{"formula": "MoPtPd", "sg": "Imm2", "xc": "DFT (PBEsol)", "volume [Å³/atom]": 15}
{"formula": "Sc2BiSb", "sg": "P3m1", "case": "SL with (m, n) = (4, 4)", "xc": "r2SCAN meta-GGA", "formation energy [eV/atom]": -1.0}
{"formula": "YLu", "sg": "P-3m1", "case": "2 + 2 superlattice", "xc": "optB88-vdW", "calculated band gap [eV]": 0.0}
{"formula": "HfW2N", "sg": "P4/nmm", "xc": "MACE-MPA-0 (machine-learned potential)", "formation energy [eV/atom]": -0.8}
{"formula": "MnNiSe2", "sg": "P-4m2", "xc": "optPBE-vdW", "reflectance at 589 nm [%]": 44.03, "refractive index at 589 nm": 2.967, "extinction coefficient at 589 nm": 2.339, "refractive index at 193 nm": 1.538, "extinction coefficient at 193 nm": 1.265}
{"formula": "RbInAsH", "sg": "P6_3mc", "xc": "r2SCAN meta-GGA", "volume [Å³/atom]": 26}
{"formula": "WNi4", "sg": "Immm", "xc": "r2SCAN+rVV10", "remark": "doubtful: it includes the strain energy of another functional's geometry", "formation energy [eV/atom]": 0.0}
{"formula": "VAg2", "sg": "C2/m", "xc": "r2SCAN meta-GGA", "density [g/cm³]": 8.966, "mean distance to the nearest neighbour [Å]": 2.478, "lattice constant a [Å]": 4.993, "lattice constant b [Å]": 8.512, "lattice constant c [Å]": 5.043, "β of the conventional cell [°]": 112.8}
{"formula": "TaSe2 (tantalum diselenide)", "case": "nanosheet, parallel bilayer, Se-on-Se stacking", "xc": "HSEsol", "calculated band gap [eV]": 0.0}
{"formula": "Ti6SnPb", "sg": "F4_132", "case": "SL with (m, n) = (2, 2)", "xc": "r2SCAN meta-GGA", "calculated band gap [eV]": 0.0}
{"formula": "LaRhBN", "sg": "P4/nmm", "xc": "HSE06 hybrid DFT", "calculated band gap [eV]": 0.0}
{"formula": "L12 ZrIr3", "sg": "Pm-3m", "xc": "RPA@r2SCAN", "formation energy [eV/atom]": -0.8}
{"formula": "Mg2Ag3In", "sg": "P-3m1", "xc": "r2SCAN meta-GGA", "density of states within about 0.4 eV of the Fermi level [states/eV per atom]": 0.214}
{"formula": "BiSeI (bismuth selenoiodide)", "sg": "P6_3mc", "xc": "r2SCAN+D3(BJ)", "mean electron effective mass [m_e]": 0.79}
{"formula": "ScAlN2", "sg": "Pmc21", "xc": "AM05", "hole mass (harmonic mean over directions) [m_e]": 0.453}
{"formula": "Au2MnRhS4", "sg": "P2", "case": "SL with (m, n) = (1, 1)", "xc": "r2SCAN meta-GGA", "remark": "doubtful: it includes the strain energy of another functional's geometry", "formation energy [eV/atom]": -0.4}
{"formula": "Ca2PtRhSi2", "sg": "P-4m2", "case": "SL with (m, n) = (1, 1)", "xc": "PET-OMat-S (machine-learned potential)", "bulk modulus [GPa]": 63}
{"formula": "Cu2GeS3 (copper germanium sulfide)", "sg": "Imm2", "xc": "DFT (PBEsol)", "formation energy [eV/atom]": -0.4, "experimental value": "Cu2GeS3 (Cc): formation enthalpy -226 kJ/mol (298 K, EMF)"}
{"formula": "Nb5RuGe2", "sg": "P-4m2", "xc": "MS-B86bl", "density of states within about 0.4 eV of the Fermi level [states/eV per atom]": 0.520}
{"formula": "3R-NbSe2", "sg": "R3m", "xc": "HSE06+D3(BJ)", "calculated band gap [eV]": 0.0, "experimental value": "NbSe2 (P63/mmc): band gap 0 eV (a metal, no gap)"}
{"formula": "Gd3InO", "sg": "Pm-3m", "xc": "HSE06 hybrid DFT", "density of states within about 0.4 eV of the Fermi level [states/eV per atom]": 0.463, "spin polarisation near the Fermi level [%]": 33.98, "largest spin moment on one atom [μB]": 7.034}
{"formula": "TaTiW2", "sg": "P4/mmm", "case": "SL with (m, n) = (1, 1)", "xc": "r2SCAN+SOC", "formation energy [eV/atom]": 0.0}
{"formula": "ZnSe (zinc(II) selenide)", "xc": "mBEEF", "volume [Å³/atom]": 23, "experimental value": "volume 22.76 Å³/atom (diffraction)"}
{"formula": "Cr2Mn3Al", "sg": "P4/mmm", "xc": "WC", "calculated band gap [eV]": 0.0}
{"formula": "MnSeS", "sg": "P-3m1", "case": "SL with (m, n) = (2, 2)", "xc": "r2SCAN+rVV10", "density of states within about 0.4 eV of the Fermi level [states/eV per atom]": 0.235, "spin polarisation near the Fermi level [%]": 76.15, "largest spin moment on one atom [μB]": 3.301}
{"formula": "LaIrAs", "sg": "I4_1md", "xc": "vdW-DF-cx", "density of states within about 0.4 eV of the Fermi level [states/eV per atom]": 0.616}
{"formula": "GdYIn2Al4", "sg": "P4/mmm", "case": "SL with (m, n) = (2, 2)", "xc": "HSE06 hybrid DFT", "volume [Å³/atom]": 21}
{"formula": "Hg2BiSbAs2", "sg": "Pc", "case": "SL with (m, n) = (2, 2)", "xc": "HSE06 hybrid DFT", "remark": "doubtful: the k-mesh, or the interpolation on it, may be too coarse", "density of states within about 0.4 eV of the Fermi level [states/eV per atom]": 0.229}
{"formula": "CdHgRu4P2", "sg": "Amm2", "case": "SL with (m, n) = (1, 1)", "xc": "PET-OMat-S (machine-learned potential)", "volume [Å³/atom]": 16}
{"formula": "VCuAl", "sg": "P4/nmm", "xc": "DFT (PBEsol)", "calculated band gap [eV]": 0.0}
{"formula": "cubic perovskite strontium metasilicate", "xc": "BEEF-vdW", "volume [Å³/atom]": 10, "experimental value": "SrSiO3 (C2/c): volume 14.92 Å³/atom (293 K, diffraction)"}
{"formula": "AlGaTeSSe", "sg": "Pc", "case": "SL with (m, n) = (2, 2)", "xc": "DFT (PBEsol)", "mean electron effective mass [m_e]": 0.62}